DFT results

* Ti6TaVC4 (Cm), at 3 GPa: r2SCAN volume 12.8 Å³ per atom
* SiCO$_4$ (#65): PBE+D3(BJ) (remark: doubtful) hole mass (harmonic mean over directions) 1.659 m_e
* wurtzite MgTe (P63mc), +2.4% biaxial strain in the (11-20) plane: PBE static permittivity 8.2 [measured: unstrained MgTe (β, wurtzite, P63mc): static permittivity 6.1]
* Zn8S2Se3Te3 (Pmm2): PBE density of states within about 0.4 eV of the Fermi level 0.177 states/eV per atom
* CrFeCN (P3m1), -0.8% biaxial strain in the (0001) plane: PBEsol density of states within about 0.2 eV of the Fermi level 0.659 states/eV per atom, mean Fermi velocity 2.408 10⁵ m/s, spin polarisation near the Fermi level -19.18 %, largest spin moment on one atom 1.230 μB
* tin (#221): PBE+SOC density of states within about 0.4 eV of the Fermi level 0.530 states/eV per atom
* Sb2S3, sheet: PBEsol electron affinity 5.17 eV
* PbFCl-type yttrium oxychloride, shear strain of +3.38% between the [001] and [100] directions: PBE energy relative to the unstrained cell 1.415 meV/atom, shear stress 0.778 GPa
* GaNbO4 (P-4m2): LDA volume 9.9 Å³ per atom [measured: GaNbO4 (C2): volume 12.59 Å³/atom (diffraction)]
* WC-type NbN (P-6m2), -3% biaxial strain in the (0001) plane: PBE density of states within about 0.2 eV of the Fermi level 0.096 states/eV per atom, energy relative to the unstrained cell 48.40 meV/atom, mean in-plane stress, positive in tension -24.43 GPa
* Li2TaNbO6 (R-3): PBEsol calculated smallest direct gap 2.972 eV
* Li3Au (Fm-3m): PBEsol (remark: doubtful) volume 15.0 Å³ per atom [measured: volume 15.64 Å³/atom (diffraction)]